Calculated properties

At the PW91 level, a sheet of indium monoselenide (biaxially strained in plane by +0.75%) shows a hole mass (harmonic mean over directions) of 3.767 m_e.
According to PET-OMat-S (machine-learned potential), MnCo2 (P-3m1) has a volume of 10.2 Å³/atom.
At the PBE level, monoclinic In4Ga3BN8 (Pm) shows a volume of 13.0 Å³/atom.
According to PBE, tetragonal Sr2TaSnO6 (strontium tantalum tin oxide) (P4/mmm) (external pressure of 2.5 GPa) has a lattice constant a of 4.100 Å, a lattice constant c of 8.267 Å, a density of 6.821 g/cm³ and a mean distance to the nearest neighbour of 2.186 Å.
According to PET-OMat-S (machine-learned potential), Nb3TaCo12 (P4/mmm) has a formation energy of -0.17 eV/atom.
At the HSE06@PBE level, WMoTe4 (Cm) shows a calculated smallest direct gap of 1.484 eV.
At the PBE+D3(BJ) level, Ba3Sn2 (P43212) (-1.5% uniaxial strain along [001]) (remark: doubtful: the k-points may have missed a band edge, or a crossing of bands) shows a calculated band gap of 0.47 eV.
At the r²SCAN level, VMoN2 (P-3m1) (+1% uniaxial strain along [0001]) shows a lattice constant a of 2.798 Å, a lattice constant c of 5.523 Å, a density of 7.755 g/cm³, a mean distance to the nearest neighbour of 2.096 Å, a shortest distance from V to its first shell of neighbours of 2.066 Å and a longest distance from V to its first shell of neighbours of 2.066 Å.
At the LDA level, hexagonal Sc2MnSiN4 (P-6m2) (remark: doubtful: it includes the strain energy of another functional's geometry) shows a formation energy of -1.12 eV/atom.
According to PBE, PrNi2B2C (I4/mmm) (+2.4% biaxial strain in the (110) plane) (remark: doubtful: the cells may be in different spin or electronic states, so their differences needn't come from the stated change) has a magnetic moment of 0.34 μB/atom.
At the PBE level, cubic Tl3NbSe4 (thallium niobium selenide) (I-43m) ((110) biaxial strain, ε = -2%) shows a volume of 31.9 Å³/atom.
At the LAK level, monoclinic FeTi2Te3Se (Cm) shows a density of states within about 0.2 eV of the Fermi level of 0.574 states/eV per atom, a spin polarisation near the Fermi level of 25.88 % and a largest spin moment on one atom of 2.739 μB.
At the rSCAN level, cubic calcium disilicide (P4_132) (constrained to the SrSi2 lattice) shows a calculated band gap of 0.00 eV. Measurements on unstrained CaSi2 (Cc type, tetragonal) find a band gap of 0 eV (a metal, no gap).
At the PBEsol level, tetragonal zirconium titanate (P-4m2) shows a calculated band gap of 2.40 eV. Experimentally, ZrTiO4 (alloy, Pbcn) has a band gap of 3.65 eV (diffuse reflectance at room temperature).
At the PBE+D3 level, monoclinic BaCaMg4P4 (barium calcium magnesium phosphide) (P2/m) shows a hole mass (harmonic mean over directions) of 0.328 m_e.
According to rev-vdW-DF2, triclinic H2TeO3 (P1) has a volume of 10.9 Å³/atom.
According to rev-vdW-DF2, monoclinic MoReSe4 (molybdenum rhenium selenide) (Cm) ([100] axis strained by -3.6%, remaining dimensions unchanged) has a mean distance to the nearest neighbour of 2.517 Å, a shortest distance from Re to its first shell of neighbours of 2.496 Å and a longest distance from Re to its first shell of neighbours of 2.543 Å.
At the PBE level, WMn22B6 (F-43m) shows a formation energy of -0.22 eV/atom.
According to PBEsol, hexagonal Li6CS (P-6m2) has a formation energy of -0.30 eV/atom.
According to LAK, Ge8SSe7 (Pm) (+3% biaxial strain in the (001) plane, other dimensions held) has an electron effective mass of 0.28 m_e.
At the GFN1-xTB (tight binding) level, orthorhombic B4PAs2Sb (Pmm2) shows a lowest optical phonon at the zone centre (negative if imaginary) of 116.8 cm⁻¹.
At the PBEsol level, tetragonal SiPb (I-4m2) shows a formation energy of 0.50 eV/atom.
At the PBEsol level, tetragonal BST50 (I4mm) shows a volume of 12.5 Å³/atom.
According to PET-MAD-S 1.6 (machine-learned potential), tetragonal zirconium silicon sulfide (P4/nmm) has a lowest optical phonon at the zone centre (negative if imaginary) of 133.3 cm⁻¹.
At the PBE level, rock-salt GeSe (Fm-3m) shows a formation energy of -0.22 eV/atom. In the lab, GeSe (Pnma) shows a formation enthalpy of -50.3 kJ/mol (298.15 K, fluorine combustion calorimetry).
According to PBE, cubic Ba-Pt-Bi compound BaPtBi (P2_13) (remark: doubtful: it includes the strain energy of another functional's geometry) has a formation energy of -0.68 eV/atom.
According to PBE, rhombohedral Sc2GaAlS6 (scandium gallium aluminum sulfide) (R3) has an electron effective mass of 1.19 m_e.
At the GFN1-xTB (tight binding) level, NaAg4I5 (C2/m) shows an electron effective mass of 0.26 m_e.
According to PBE+D3(BJ), Sb2Cl3Br3 (Pm) has a formation energy of -0.85 eV/atom.
According to MACE-MPA-0+D3(BJ) (machine-learned potential), tetragonal lead bromide (P4_2/mnm) ((001) biaxial strain, ε = -0.5%) has an energy relative to the unstrained cell of 0.146 meV/atom and a mean in-plane stress, positive in tension of -0.122 GPa.
At the PW91 level, monoclinic Pd-Hg-Ag compound Pd2HgAg (C2/m) shows a density of states at the Fermi level of 0.483 states/eV per atom.
According to GW (G0W0@PBE), cubic BAs (F-43m) (+1% biaxial strain in the (001) plane, other dimensions held) has a calculated band gap of 1.67 eV. Experiment gives unstrained BAs (F-43m) a band gap of 1.8 eV (approximate value).